DFT results

Ni was studied in PBEsol, where its C12 equals 184.0 GPa, its C44 equals 147.5 GPa, its highest spin moment of any atom equals 0.616 μ_B, its ν (Hill average) equals 0.298, its polycrystalline longitudinal elastic wave velocity v<sub>l</sub> equals 6.258 km s⁻¹ and its S-wave velocity of the polycrystalline material equals 3.354 km s⁻¹. Experimentally, it has a C12 of 147.3 GPa (cubic, single crystal, 298 K), a C44 of 124.2 GPa (fcc), an ordered moment of 0.6 μB (for Ni, reduced to saturation at 0 K), a Poisson's ratio of 0.31 (polycrystal, 295 K), a longitudinal speed of sound of 6040 m/s (298 K) and a transverse speed of sound of 3 km/s (polycrystal, 295 K).
fcc Co was studied in PBEsol, where its C12 equals 199.4 GPa, its C44 equals 169.2 GPa, its highest spin moment of any atom equals 1.669 μ_B, its ν (Hill average) equals 0.291, its polycrystalline longitudinal elastic wave velocity v<sub>l</sub> equals 6.616 km s⁻¹ and its S-wave velocity of the polycrystalline material equals 3.592 km s⁻¹. Experiment gives Co (Fm-3m) a C12 of 160 GPa (298 K), a C44 of 92 GPa (298 K) and a Poisson's ratio of 0.337 (β (fcc), 298 K). Experiment gives Co (P63/mmc) a transverse speed of sound of 3.04 km/s. Experiment gives Co (cubic close-packed (fcc), nanocrystalline, Fm-3m) an ordered moment of 1.8 μB (film, 21.6 nm, for Co, 300 K, SQUID magnetometry). Experiment gives Co (hcp, P63/mmc) a longitudinal speed of sound of 5730 m/s (293 K).
Within PBE, bcc Fe is found to have a C12 of 146.2 GPa, a C44 of 100.2 GPa and a highest spin moment of any atom of 2.166 μ_B. When Fe (Im-3m) is measured, the C12 is 141 GPa (α, bcc, single crystal, 298 K), the C44 is 116 GPa (α, 298 K) and the ordered moment is 2.2 μB (for Fe, polarized neutron diffraction).